Task: estimate the SevenNet-0 (machine-learned potential) result for LaPtAu2 [C2/c] (external pressure of 1.5 GPa).
Answer: atomic volume 21.6 Å³/atom

Q: What does r2SCAN give for potassium chromate(V) (K3CrO4) [I-42m]?
A: The atomic volume is 18.3 Å³/atom.

Experiment gives unstrained U2RuGa8 (P4/mmm) a volume of 18.53 Å³/atom (diffraction).
Q: What does LDA give for U2RuGa8 [P4/mmm] (+0.8% axial strain in the [001] direction) (remark: not the ground state; doubtful)?
A: The atomic volume is 17.3 Å³/atom.

Q: What does r2SCAN give for Zr6SiSb2 [P-62m]?
A: The atomic volume is 21.7 Å³/atom.

Q: What does PET-MAD-S 1.6 (machine-learned potential) give for BeAg2GeTe4 [Ama2]?
A: The atomic volume is 29.1 Å³/atom.

Task: estimate the r2SCAN result for Sr2MgNbO6 [C2/m] ((001)-plane biaxial strain: +3%).
Answer: atomic volume 13.3 Å³/atom

Task: estimate the PBEsol result for TiPt7 [P-6m2].
Answer: atomic volume 15.0 Å³/atom

Q: What does TM give for Ta6GaSi [P-6m2]?
A: The atomic volume is 16.9 Å³/atom.

In experiments on CO2 (Pa-3) at ambient pressure, the volume is 14.82 Å³/atom (150 K, diffraction).
Task: estimate the HSE06+D3 result for CO2 [P42/mnm] (at 1.5 GPa).
Answer: atomic volume 13.2 Å³/atom

In experiments on C18H10Cl2O2S2 (P-1) at ambient pressure, the volume is 11.20 Å³/atom (130 K, diffraction).
Q: What does PET-MAD-S 1.6+D3(BJ) (machine-learned potential) give for C18H10Cl2O2S2 [P-1] (external pressure of 2 GPa)?
A: The atomic volume is 9.9 Å³/atom.

Task: estimate the PBEsol result for Ag6ZnGa [P-6m2] (at 3 GPa).
Answer: atomic volume 15.7 Å³/atom

Q: What does HISS give for TiMoMgC [P6_3mc]?
A: The atomic volume is 14.3 Å³/atom.

Q: What does r²SCAN+D3(BJ) give for Ti3PtS8 [R-3m] (at 3 GPa)?
A: The atomic volume is 18.3 Å³/atom.

Task: estimate the optPBE-vdW result for Sc3Tl [Pm-3m].
Answer: atomic volume 23.2 Å³/atom

Measurements on CuAl (C2/m) find a volume of 14.03 Å³/atom (diffraction).
Q: What does PBEsol give for CuAl [R-3m]?
A: The atomic volume is 13.4 Å³/atom.

Experimentally, RuS2 (Pa-3) has a volume of 14.72 Å³/atom (diffraction).
Q: What does rev-vdW-DF2 give for ruthenium disulphide (RuS2) [P6_3/mmc]?
A: The atomic volume is 17.6 Å³/atom.

Task: estimate the r2SCAN result for Pd2CuSn [Fm-3m].
Answer: atomic volume 15.4 Å³/atom

Task: estimate the PBEsol result for YAl2BN4 [P2/m].
Answer: atomic volume 9.6 Å³/atom

Experiment gives unstrained PbTe (Fm-3m) a volume of 33.61 Å³/atom (298 K, diffraction).
Task: estimate the r2SCAN result for lead(II) telluride (PbTe) [P6_3/mmc] (+2% axial strain in the [0001] direction).
Answer: atomic volume 35.6 Å³/atom

Task: estimate the PET-OMat-S (machine-learned potential) result for SrRh2Ga2 [Fddd].
Answer: atomic volume 21.0 Å³/atom

In the lab, VTe2 (C2/m) at ambient pressure shows a volume of 24.47 Å³/atom (diffraction).
Task: estimate the rev-vdW-DF2 result for VTe2 [P63mc] (at 0.5 GPa).
Answer: atomic volume 24.8 Å³/atom

Task: estimate the r2SCAN result for HfAg [P4/nmm].
Answer: atomic volume 19.2 Å³/atom

Q: What does PET-MAD-S 1.6 (machine-learned potential) give for K2GeBr4 [I4/mmm]?
A: The atomic volume is 35.0 Å³/atom.

Q: What does r2SCAN give for Y3Ir2AgIn3 [P-62m] (external pressure of 4 GPa)?
A: The atomic volume is 21.0 Å³/atom.

Q: What does SOGGA11 give for Pb8S5SeTe2 [P2/m] (+4.5% axial strain in the [001] direction)?
A: The atomic volume is 28.4 Å³/atom.

Q: What does PET-OMAD-S (machine-learned potential) give for Y3Sc3Al2N8 [R3m] (+1.5% axial strain in the [1-100] direction)?
A: The atomic volume is 11.7 Å³/atom.

Q: What does PBEsol give for Ga3BAs4 [Cm]?
A: The atomic volume is 20.4 Å³/atom.

Task: estimate the HSE06 result for AgScF4 [P4/mmm].
Answer: atomic volume 12.9 Å³/atom

Q: What does PET-OMat-S (machine-learned potential) give for ZrNbFe3Co [R3m]?
A: The atomic volume is 13.7 Å³/atom.

Q: What does PBEsol give for Cu2ZnSiS2Se2 [P1]?
A: The atomic volume is 19.1 Å³/atom.

Q: What does PBEsol give for Ti3Ru3IrPt2Sn3 [Imm2]?
A: The atomic volume is 15.5 Å³/atom.

Task: estimate the rev-vdW-DF2 result for Hf5SnN8 [F-43m].
Answer: atomic volume 13.2 Å³/atom